DFT results

r2SCAN+D3(BJ) run on In3ScO6 [#148] finished: ΔE_f = -2.34 eV per atom
GGA-PBEsol run on R-niobium pentoxide [#12], strained +5.4% in shear between [010] and [001] (remark: without LO-TO splitting) finished: ω_max(Γ) = 813 cm-1 [expt.: unstrained Nb2O5 (N, C2/m): highest zone-centre phonon = 995 cm⁻¹ (298 K)]
evGW@r2SCAN run on α-AgGaO2 [R-3m], +4.5% shear strain between [1-100] and [11-20] finished: calculated minimum direct energy gap = 3.729 eV [expt.: unstrained AgGaO2 (β, cristobalite structure, Pna21): band gap = 2.18 eV]
PET-OMat-S (machine-learned potential) run on InNi2Sn [P4/mmm] finished: ΔE_f = -0.06 eV per atom
GGA-PBEsol run on FeAlO4 [P21/c] (remark: not the ground state) finished: net spin moment = 0.50 μB/atom
r²SCAN run on Zr2TiNbGe2 [#115] finished: ρλ figure of merit for c-axis transport = 23.81 10⁻¹⁶ Ω m²
optB88-vdW run on SiGeBi2Se6 [#157] finished: cell volume per atom = 28.9 Å3/atom
GGA-PBEsol run on Ru5Ni [#187], external pressure of 20 GPa finished: cell volume per atom = 12.2 Å3/atom
PET-OMat-S (machine-learned potential) run on YTiMoIr2 [#119] finished: cell volume per atom = 19.5 Å3/atom
GGA-PBEsol run on ScAgPb [#216] finished: cell volume per atom = 23.2 Å3/atom
HSE run on Pb4SSe2Te [#160], external pressure of 4 GPa finished: unit-cell parameter a = 4.288 Å, lattice parameter c = 41.99 Å, calculated density = 8.543 g/cm3, mean nearest-neighbour distance = 3.005 Å, shortest S nearest-neighbour distance = 2.941 Å, d_max from S to its first coordination shell = 2.946 Å
r²SCAN run on La2Ir3Ga [#166] finished: bulk resistivity at room temperature = 33.0 uOhm cm
r²SCAN run on Cu3O [#162] finished: calculated density = 8.008 g/cm3, mean nearest-neighbour distance = 2.057 Å, unit-cell parameter a = 4.729 Å, lattice parameter c = 4.424 Å, avg. distance from Cu to its 2 NNs = 2.057 Å
EAM (force field) run on Au [R-3m] finished: cell volume per atom = 16.8 Å3/atom [expt.: Au (Fm-3m): volume = 16.88 Å³/atom (293 K, diffraction)]
HSE run on AcScTeO6 [P312], -1% uniaxial strain along [0001] finished: lowest optical phonon frequency at Γ (imaginary shown as negative) = 97.43 cm-1
GGA-PBEsol run on TiMo3C2P2 [#156] finished: density of states N(E) averaged over approximately E_F ± 0.2 eV = 0.513 states/eV per atom, G_VRH = 110.6 GPa, Young's modulus (Voigt–Reuss–Hill average) = 287.3 GPa, single-crystal elastic constant C11 = 344.1 GPa, single-crystal elastic constant C12 = 129.6 GPa, single-crystal elastic constant C13 = 216.6 GPa
vdW-DF-cx run on Hf2RhNi [#123] (remark: without LO-TO splitting) finished: ω_max(Γ) = 170 cm-1
GGA-PBEsol run on Tl2AsF5 [#107] finished: hole effective mass m_h* harmonically averaged over directions = 3.756 m_0
r²SCAN run on Ba2Cu3S5 [#65], +1% (001) biaxial strain finished: lowest optical phonon frequency at Γ (imaginary shown as negative) = 34.92 cm-1
r²SCAN run on white tin (tin), -1% (110) biaxial strain finished: unit-cell parameter a = 5.857 Å, lattice parameter c = 3.174 Å, calculated density = 7.243 g/cm3, mean nearest-neighbour distance = 3.034 Å, shortest Sn nearest-neighbour distance = 3.034 Å, d_max from Sn to its first coordination shell = 3.174 Å [expt.: unstrained Sn (A5, I41/amd): density = 7.3 g/cm³ (298 K); unstrained Sn (white, I41/amd): a = 5.831, c = 3.176 Å]
rVV10 run on ZrP2O6F2 [P-3m1] finished: ΔE_f = -2.81 eV per atom
rVV10 run on Ge2Bi2S5 [#164] finished: cell volume per atom = 24.3 Å3/atom
LDA run on calcium disulfide [#140] finished: Θ_D (elastic) = 470.2 K
EAM (force field) run on TiPd7 [#225], -1.5% (001) biaxial strain finished: cell volume per atom = 15.1 Å3/atom